Calculated properties

When yttrium palladium borocarbide (YPd₂B₂C) (I4/mmm) is calculated with MS2, the volume is 13 Å³ per atom. We ran LDA on Ni₅PTe₂ (I4/mmm) (remark: doubtful: it relaxed to a cell whose proportions differ from the given one's by over 8%) and found that its volume is 15 Å³ per atom. We ran PET-OMat-S (machine-learned potential) on MnRu₂Al intermetallic (R3̄m) and found that its volume is 13 Å³ per atom. When Ta₂CoRu₅ intermetallic (I4/mmm) is calculated with OFR2, the volume is 14 Å³ per atom. When potassium aluminate (KAlO₂) (Pna2₁) is calculated with optPBE-vdW, the volume is 15 Å³ per atom. When KAlO2 (Pbca) is measured, the volume is 14.35 Å³/atom (diffraction). When In4NP2As (P3m1) is calculated with r²SCAN, the volume is 24 Å³ per atom. We ran PET-OMat-S (machine-learned potential) on the zirconium niobium nitride Zr₂NbN₃ (P3̄m1) and found that its volume is 12 Å³ per atom. We ran r²SCAN on TiPd₇ intermetallic (Fm3̄m) and found that its volume is 15 Å³ per atom. We ran LDA on AsB₂N (P4̄m2) (P = 4 GPa) and found that its volume is 9 Å³ per atom. We ran PET-OMat-S (machine-learned potential) on CGa₃N₃Sn (Pm) and found that its volume is 13 Å³ per atom. We ran SOGGA on LaScNi₂Sn₂ intermetallic (P3̄m1) and found that its volume is 20 Å³ per atom. When the titanium boride TiB₃ (C2/m) is calculated with r²SCAN, the volume is 8 Å³ per atom. When Zr₄IrGa intermetallic (I422) is calculated with HSE12s, the volume is 20 Å³ per atom. We ran GGA-PBEsol on the yttrium tungsten oxide YWO₄ (Cmmm) (-2% equibiaxial strain in (001)) and found that its volume is 13 Å³ per atom. When the sodium mercury oxide Na₂HgO₂ (I4/mmm) ([100] axis strained uniaxially by -1.5%) is calculated with GGA-PBEsol, the volume is 15 Å³ per atom. In experiments on unstrained Na2HgO2 (I4/mmm), the volume is 15.58 Å³/atom (diffraction). We ran GGA-PBEsol on AgAsCu₂S₄ (Pmn2₁) and found that its volume is 19 Å³ per atom. We ran SOGGA on zinc-blende aluminum nitride ([111] axis strained uniaxially by +1.5%) and found that its volume is 11 Å³ per atom. Measurements on unstrained AlN (P63mc) find a volume of 10.43 Å³/atom (diffraction). When the magnesium zinc oxide MgZn₆O₇ (Imm2) is calculated with r²SCAN, the volume is 12 Å³ per atom. When FeCo3Al2 (P4/mmm) is calculated with MACE-MPA-0 (machine-learned potential), the volume is 12 Å³ per atom. When TiNbN (P4/nmm) is calculated with SevenNet-l3i5 (machine-learned potential), the volume is 13 Å³ per atom. When AuGeNaSe₂ (P2/c) is calculated with GGA-PBEsol, the volume is 24 Å³ per atom. We ran vdW-DF-cx on fct iron platinum and found that its volume is 14 Å³ per atom. In experiments on FePt (P4/mmm), the volume is 13.80 Å³/atom (diffraction). When the zirconium lead oxide ZrPbO₄ (Cmmm) is calculated with GGA-PBEsol, the volume is 13 Å³ per atom. When TaCoRh intermetallic (C2/m) is calculated with HSE, the volume is 14 Å³ per atom.